Calculations on substitutional Zn on the Ga site (ZnGa) in K$_{2}$LiGaAs$_{2}$ (Cmce, no. 64) (1/4 substitution) with r²SCAN+rVV10 yield a computed largest energy gap near the Fermi level of 1.280 eV and a computed energy gap between occupied and unoccupied states of 0.000 eV.
With TPSS, we obtain for AlB$_{2}$N$_{3}$ (P$\bar{4}$m2, no. 115) a computed largest energy gap near the Fermi level of 2.360 eV and a computed energy gap between occupied and unoccupied states of 2.360 eV.
Calculations on Li$_{2}$AgMnCl$_{6}$ (P1, no. 1) with hybrid DFT (HSE06) yield a computed largest energy gap near the Fermi level of 2.159 eV, a computed energy gap between occupied and unoccupied states of 0.738 eV and a largest on-site spin moment of 3.999 Bohr magnetons.
With DFT (r2SCAN), we obtain for a neutral Hg-site vacancy (VHg) (site 3 of 3) in BeCdHg$_{6}$Se$_{8}$ (P$\bar{4}$2m, no. 111) (32-atom host supercell) a computed largest energy gap near the Fermi level of 0.238 eV and a computed energy gap between occupied and unoccupied states of 0.000 eV.
Calculations on Mg substituting for Zn (site 1 of 5) in HgZn5S4Se2 (P1) (1 in 10) with hybrid DFT (HSE06) yield a computed largest energy gap near the Fermi level of 2.081 eV and a computed energy gap between occupied and unoccupied states of 2.081 eV.
With DSH, we obtain for Sr$_{2}$SiS$_{4}$ (Ama2, no. 40) a computed largest energy gap near the Fermi level of 5.362 eV and a computed energy gap between occupied and unoccupied states of 5.362 eV. Experiment gives Sr2SiS4 (P21/m) an optical gap of 4.35 eV (roughly, the onset of absorption, at an unstated temperature, by diffuse reflectance, on a powder).
With rMS-RPBEl, we obtain for a neutral Mg-site vacancy (VMg) (4-fold site) in CaMg$_{2}$AsSb (P3m1, no. 156) (45-atom host supercell) a computed largest energy gap near the Fermi level of 1.132 eV and a computed energy gap between occupied and unoccupied states of 0.000 eV.
Calculations on substitutional Cu on the Mo site (CuMo) in ZrMo$_{2}$O$_{8}$ (zirconium molybdate) (P$\bar{3}$m1, no. 164) (25% Cu doping) with r²SCAN+D3(BJ) yield a computed largest energy gap near the Fermi level of 1.697 eV and a computed energy gap between occupied and unoccupied states of 0.000 eV.
Calculations on substitutional Sb on the Se site (SbSe) in Ag$_{2}$SeO$_{3}$ (silver selenite) (P2$_{1}$/c, no. 14) (1/8 substitution) with DFT (LDA) yield a computed largest energy gap near the Fermi level of 1.357 eV and a computed energy gap between occupied and unoccupied states of 0.236 eV. Measurements on undoped Ag2SeO3 (P21/c) find a band gap of 3.72 eV (powder, diffuse reflectance).
With hybrid DFT (HSE06), we obtain for BaMgPF (P4/nmm, no. 129) a computed largest energy gap near the Fermi level of 2.457 eV and a computed energy gap between occupied and unoccupied states of 2.457 eV.
Calculations on inverse trirutile Cr$_{2}$WO$_{6}$ (P4$_{2}$/mnm, no. 136) with HSEsol (remark: not the ground state) yield a computed largest energy gap near the Fermi level of 2.144 eV, a computed energy gap between occupied and unoccupied states of 2.144 eV and a largest on-site spin moment of 2.862 Bohr magnetons. When it is measured, the ordered moment is 2.14 μB (for Cr, 4.2 K).
Calculations on a neutral Se-site vacancy (VSe) (site 4 of 6) in BiSb$_{5}$Se$_{6}$Te$_{3}$ (P1, no. 1) (30-atom host supercell) with HSE06+D3(BJ) yield a computed largest energy gap near the Fermi level of 0.406 eV and a computed energy gap between occupied and unoccupied states of 0.356 eV.
With mBJ, we obtain for substitutional Li on the Cd site (LiCd) in rock salt cadmium selenide (25% Li doping) a computed largest energy gap near the Fermi level of 0.561 eV and a computed energy gap between occupied and unoccupied states of 0.000 eV. Measurements on undoped CdSe (P63mc) find a band gap of 1.7 eV (bulk).
Calculations on ordered In$_{0.375}$Ga$_{0.125}$Al$_{0.5}$N (Cm, no. 8) with optPBE-vdW yield a computed largest energy gap near the Fermi level of 1.198 eV and a computed energy gap between occupied and unoccupied states of 1.198 eV.
With r²SCAN+D4, we obtain for CdZn$_{5}$S$_{5}$Se (Cm, no. 8) a computed largest energy gap near the Fermi level of 1.947 eV and a computed energy gap between occupied and unoccupied states of 1.947 eV.
With B3LYP, we obtain for substitutional W on the Ga site (WGa) in chalcopyrite silver gallium sulfide (1/10 substitution) a computed largest energy gap near the Fermi level of 1.192 eV, a computed energy gap between occupied and unoccupied states of 0.852 eV, a total spin moment m$_{s}$ of the cell of 1 Bohr magnetons and a largest on-site spin moment of 0.571 Bohr magnetons. When undoped AgGaS2 (I-42d) is measured, the band gap is 2.7 eV.